Simulation summary

Li₃Cl₂At (Imm2, No. 44) / HSE06 / theoretical band gap: 4.2 eV
AgPt₂Pd₂La (Imm2, No. 44), on the lattice of SrPd2Pt2Ag / HSE06 / theoretical band gap: 0.0 eV
Ti₂PbSnO₆ (I4mm, No. 107) / DD-r2SCANH / theoretical band gap: 2.4 eV
Ta₂YSi₂C (P4/mmm, No. 123) / HISS / theoretical band gap: 0.0 eV
Pb2SeTe (Pmm2) / LDA (remark: doubtful: the gap is so narrow that the bands may be crossed or inverted) / theoretical band gap: 0.0 eV; vs expt.: PbSe0.5Te0.5 (alloy, Fm-3m): band gap 0.3 eV (300 K, optical gap)
ordered ScTe₀.₅Se₁.₅ (P1, No. 1), -4.5% biaxial strain in the (010) plane / SOGGA / theoretical band gap: 0.0 eV
AsNO (Cc, No. 9), on the lattice of PNO / LDA / theoretical band gap: 2.6 eV
SO2 (P212121), at 2 GPa / HSE06+D3(BJ) / theoretical band gap: 3.9 eV
Sc₃SbSe₂ (Immm, No. 71), at 0.5 GPa / HSE12s / theoretical band gap: 0.0 eV
HfTe (I4₁md, No. 109), +2.25% shear strain between [110] and [001] / HSE12s / theoretical band gap: 0.0 eV
Al₂GaAs₃ (Cmc2₁, No. 36) / PBEsol / theoretical band gap: 1.2 eV
TiSrO₃ (P2₁/m, No. 11), +3% uniaxial strain along [001] / HISS / theoretical band gap: 6.5 eV; vs expt.: TiSrO3 (perovskite): band gap 3.2 eV (n-type anode, band-gap light photon energy)
Ir₂VTiO₈ (Immm, No. 71) / TM / theoretical band gap: 0.0 eV
ordered Si₀.₇₅Ge₀.₂₅O₂ (R3̄, No. 148) / HSE06 / theoretical band gap: 4.9 eV
ordered Mg₀.₂Hg₀.₆Zn₀.₂Te (R3m, No. 160), at 3 GPa / HISS / theoretical band gap: 1.1 eV
Ta2TiB6 (P6/mmm) / WC / theoretical band gap: 0.0 eV
TiMoN (P4/nmm) / optB88-vdW / theoretical band gap: 0.0 eV
AuCs₂H (R3̄m, No. 166) / DD-PBE0 / theoretical band gap: 3.5 eV
ordered Zr₂NTe₀.₅Se₀.₅ (P6̄m2, No. 187) / TPSS / theoretical band gap: 0.0 eV
MgAg2SiTe4 (I-4) / HSE06 / theoretical band gap: 1.8 eV
NiPt₇ (Fm3̄m, No. 225) / r2SCAN / theoretical band gap: 0.0 eV
ordered Zn₀.₇₅Cd₀.₂₅ (R3̄m, No. 166) / HSE06 / theoretical band gap: 0.0 eV
Sn₃Ge₃Se₂Te₄ (Cm, No. 8) / PBE0 / theoretical band gap: 1.0 eV
Ga₂Pt₄HfY (P6̄m2, No. 187) / HSE06 / theoretical band gap: 0.0 eV
SnAg₂CaSe₄ (I4̄, No. 82) / HSE06 / theoretical band gap: 1.6 eV
Cd2Zn3S5 (I-4m2) / r2SCAN+rVV10 / theoretical band gap: 2.0 eV
half-Heusler CoTiSb, +2.4% biaxial strain in the (001) plane, other dimensions held / PBE0 / theoretical band gap: 2.0 eV
SnZrCa₂N₄ (P2/m, No. 10), at 6 GPa / HSE12s / theoretical band gap: 2.4 eV
In₂YKI₆ (R3, No. 146) / HSE06 / theoretical band gap: 3.4 eV
SnMnNa₂S₄ (I4̄, No. 82), +2% biaxial strain in the (001) plane / PBE0 / theoretical band gap: 3.7 eV; vs expt.: unstrained NaSn0.5Mn0.5S2 (alloy, trigonal, R-3m): band gap 0.7 eV
MoWTaC₃ (R3, No. 146) / HSE12s / theoretical band gap: 0.0 eV
HgSnSeTe (P6₃mc, No. 186) / MS1 / theoretical band gap: 0.3 eV